{"formula": "MoReS4", "sg": "C2/m", "case": "sheet, 2 layers", "xc": "HSE06+D3(BJ)", "theoretical VBM–CBM gap [eV]": 0.00}
{"formula": "Y2PdGa", "sg": "P21/m", "case": "gold-on-palladium substitution (AuPd), on 1 of 8 sublattice sites", "xc": "HSE06", "substitutional energy [eV]": 0.24}
{"formula": "Au3Cu2", "sg": "C2/m", "case": "(001) surface, 8.9 Å film", "xc": "PBEsol", "surface energy γ [J/m2]": 1.32, "expt.": "Cu0.4Au0.6 (alloy): mean surface energy = 0.91 J/m² (1123 K)"}
{"formula": "GeSbTe3", "sg": "P21/m", "xc": "LDA", "theoretical VBM–CBM gap [eV]": 0.00}
{"formula": "MgAgCl3", "sg": "R-3", "xc": "TM", "theoretical largest eigenvalue gap in the neighborhood of the Fermi level [eV]": 3.107, "theoretical gap between the highest occupied and lowest unoccupied levels [eV]": 3.107}
{"formula": "U2Co2Al", "sg": "P4/mbm", "xc": "r2SCAN+rVV10", "density of states N(E) averaged over approximately E_F ± 0.4 eV [states/eV per atom]": 1.851}
{"formula": "LaSi (lanthanum monosilicide)", "sg": "Cmcm", "xc": "MACE-MPA-0 (machine-learned potential)", "G_H [GPa]": 42.69, "VRH Young's modulus [GPa]": 103.8, "VRH Poisson's ratio": 0.216, "longitudinal sound speed in the polycrystalline material [km/s]": 4.639, "transverse elastic wave velocity in the polycrystal [km/s]": 2.791, "θ_D^el [K]": 313.0, "expt.": "LaSi (Pnma): Debye temperature = 317 K (ceramic, calorimetric, heat capacity)"}
{"formula": "Sb4Te3", "sg": "R-3m", "case": "Pd substituting for Sb (6-fold site), 1 in 16", "xc": "rev-vdW-DF2", "remark": "doubtful: it includes the strain energy of another functional's geometry", "substitutional energy [eV]": -0.08}
{"formula": "Pt5SSe8Te", "sg": "P3m1", "case": "neutral selenium vacancy (VSe) (site 8 of 8), 45-atom simulation cell, with respect to the elemental phases", "xc": "MS-PBEl", "remark": "doubtful: it includes the strain energy of another functional's geometry", "energy of formation [eV]": 1.15}
{"formula": "BeZnS2 (110) surface", "sg": "Pmn21", "case": "9.7 Å thick layer", "xc": "SCAN", "remark": "doubtful: it includes the strain energy of another functional's geometry", "surface energy γ [J/m2]": 1.18}
{"formula": "In4PSb3", "sg": "R3m", "case": "neutral interstitial antimony (Sb(i)), 32-atom simulation cell, with respect to the elemental phases", "xc": "LDA", "remark": "doubtful: it includes the strain energy of another functional's geometry", "energy of formation [eV]": 1.58}
{"formula": "Po2Bi2Se", "sg": "R-3m", "xc": "HSE06+D3(BJ)", "theoretical largest eigenvalue gap in the neighborhood of the Fermi level [eV]": 0.265, "theoretical gap between the highest occupied and lowest unoccupied levels [eV]": 0.265}
{"formula": "Rh5NiS8", "sg": "I-4m2", "case": "neutral sulfur vacancy (VS) (next to 4 Rh), 28-atom supercell", "xc": "HSE06", "density of states N(E) averaged over approximately E_F ± 0.4 eV [states/eV per atom]": 0.410}
{"formula": "Cd4ZnSe5 (11-20) surface", "sg": "R3m", "case": "6.3 Å thick layer", "xc": "optPBE-vdW", "electron affinity [eV]": 4.38}
{"formula": "KTlS", "sg": "P21/m", "xc": "DD-RSH-CAM", "theoretical largest eigenvalue gap in the neighborhood of the Fermi level [eV]": 2.831, "theoretical gap between the highest occupied and lowest unoccupied levels [eV]": 2.831}
{"formula": "CsCl-type TiRu", "case": "erbium-on-titanium substitution (ErTi), on 1 of 16 sublattice sites", "xc": "PBEsol", "density of states N(E) averaged over approximately E_F ± 0.4 eV [states/eV per atom]": 0.420, "spin polarization ratio near the Fermi energy [%]": -29.60, "total spin moment m_s of the cell [μB]": 2.757, "largest local magnetic moment (spin contribution) [μB]": 2.725}